LaOBr (P4/nmm): theory against experiment

Band gap
- calculated, HSE06+D3: 5.07 eV
- calculated, vdW-DF3-opt2: 3.58 eV
- calculated, M06-2X: 8.02 eV
- calculated, Hartree-Fock+SOC: 12.31 eV
- calculated, LC-ωPBE, on the r2SCAN structure: 10.45 eV
- calculated, DFT (PBE): 3.93 eV
- calculated, DD-RSH-CAM with spin-orbit coupling: 6.24 eV
- calculated, r2SCAN0, on the r2SCAN structure: 6.37 eV
- calculated, TASK: 5.22 eV
- calculated, revTPSS: 3.84 eV
- calculated, r2SCAN meta-GGA: 4.30 eV
- calculated, DFT-LDA: 3.60 eV
- calculated, GW (G₀W₀@r2SCAN): 6.90 eV
- calculated, PBE0: 6.19 eV
- expt.: 5.35 eV (optical gap, powder, diffuse reflectance edge)

Lattice constant c
- calculated, DFT-LDA: 7.19 Å
- calculated, LAK: 7.764 Å
- calculated, HSEsol: 7.395 Å
- calculated, PBE0: 8.374 Å
- calculated, vdW-DF2: 7.993 Å
- calculated, HSE06 hybrid DFT: 8.274 Å
- calculated, PBE+D3: 7.381 Å
- calculated, rev-vdW-DF2: 7.421 Å
- calculated, optB86b-vdW: 7.406 Å
- calculated, r2SCAN meta-GGA: 7.641 Å
- calculated, r2SCAN+D3: 7.433 Å
- calculated, HSE06+D3: 7.236 Å
- calculated, DFT (PBEsol): 7.356 Å
- calculated, BEEF-vdW: 8.687 Å
- expt.: 7.392 Å (PbFCl type)
- expt.: 7.359 Å (PbFCl type)
- expt.: 7.381 Å (tetragonal layered, powder XRD)

Lattice constant a
- calculated, optB88-vdW: 4.154 Å
- calculated, DFT-LDA: 4.083 Å
- calculated, r2SCAN+rVV10: 4.144 Å
- calculated, optB86b-vdW: 4.138 Å
- calculated, HSE06 hybrid DFT: 4.076 Å
- calculated, HSE06+D3: 4.112 Å
- calculated, SCAN: 4.13 Å
- calculated, r2SCAN0: 4.13 Å
- calculated, r2SCAN meta-GGA: 4.141 Å
- calculated, PBE+D3: 4.138 Å
- calculated, BEEF-vdW: 4.116 Å
- calculated, MS2: 4.118 Å
- calculated, PBE0: 4.082 Å
- calculated, DFT (PBEsol): 4.111 Å
- expt.: 4.159 Å (PbFCl type)

Density
- calculated, vdW-DF3-opt2: 6.17 g/cm³
- calculated, HSE06 hybrid DFT: 5.5 g/cm³
- calculated, r2SCAN+D4: 6.06 g/cm³
- calculated, rev-vdW-DF2: 6.13 g/cm³
- calculated, HSE06+D3: 6.09 g/cm³
- calculated, optB86b-vdW: 6.15 g/cm³
- calculated, DFT (PBE): 5.26 g/cm³
- calculated, DFT (PBEsol): 6.273 g/cm³
- calculated, r2SCAN meta-GGA: 5.95 g/cm³
- calculated, r2SCAN+D3: 6.11 g/cm³
- calculated, r2SCAN+rVV10: 6.13 g/cm³
- calculated, HSEsol: 6.25 g/cm³
- expt.: 6.11 g/cm³ (PbFCl type, X-ray density from lattice constants, X-ray diffraction)

Volume
- calculated, r2SCAN meta-GGA: 21.85 Å³/atom
- calculated, HSE06 hybrid DFT: 23.56 Å³/atom
- calculated, PBE0: 23.26 Å³/atom
- calculated, DFT-LDA: 19.98 Å³/atom
- calculated, PET-MAD-S 1.6 (machine-learned potential): 21.62 Å³/atom
- calculated, optB88-vdW: 21.49 Å³/atom
- calculated, optB86b-vdW: 21.13 Å³/atom
- calculated, PET-MAD-S 1.6+D3(BJ) (machine-learned potential): 21.11 Å³/atom
- calculated, r2SCAN+D3(BJ)-ATM: 21.38 Å³/atom
- calculated, r2SCAN0: 21.69 Å³/atom
- calculated, rVV10: 21.9 Å³/atom
- calculated, DFT (PBEsol): 20.72 Å³/atom
- calculated, DFT (PBE): 24.66 Å³/atom
- calculated, revPBE+D3: 20.97 Å³/atom
- expt.: 21.07 Å³/atom (diffraction)
- expt.: 21.31 Å³/atom (diffraction)